Compound & Space group & Case & Functional & Remark & Calculated E_gap [eV] & experimental value \\
\hline
(10-10) rhombohedral ordered Ta0.5Nb0.5C surface & R-3m & t_film = 4.5 Å & r²SCAN & - & 0.00 & - \\
tetragonal LiTaO3 (lithium tantalate) & P4/mbm & - & PBE0 & doubtful: the step to a band edge, which was taken from another method's bands, may not hold here & 4.61 & LiTaO3 (R3c): band gap 4.7 eV \\
triclinic In2Ga4P2Sb3As & P1 & - & DFT-LDA & doubtful: the gap is so narrow that the bands may be crossed or inverted & 0.11 & - \\
Ni3Cu2Ag3Sn4 & P2/m & - & DFT-LDA & - & 0.00 & - \\
orthorhombic ordered Ba0.5Sr0.5PbO3 & Imm2 & - & GGA-PBEsol & - & 0.41 & - \\
HfSn3Si2Ge2O16 & Pmm2 & - & vdW-DF-cx & - & 1.49 & - \\
(11-20) trigonal HgCd2S2Se surface & P3m1 & t_film = 8.4 Å & PBE+D4 & - & 1.27 & - \\
trigonal HfO2 (hafnium oxide) & P-3m1 & sheet, 3-layer slab & r²SCAN & - & 5.17 & bulk HfO2 (phase not stated): band gap 5.68 eV \\
(11-20) rhombohedral ordered Ga0.125Al0.875 surface & R-3m & t_film = 6.9 Å & DFT-LDA & - & 0.00 & - \\
monoclinic CaSb2 (calcium diantimonide) & P21/m & (0 1 0)-oriented surface, t_film = 10.7 Å & r²SCAN & - & 0.00 & bulk CaSb2 (P21/m): band gap 0 eV (a metal, no gap) \\
In2AsP & P3m1 & - & GGA-PBEsol & doubtful: the gap is so narrow that the bands may be crossed or inverted & 0.07 & - \\
cubic ordered AuAl0.5Ga1.5 & Pn-3m & - & GGA-PBE & - & 0.00 & - \\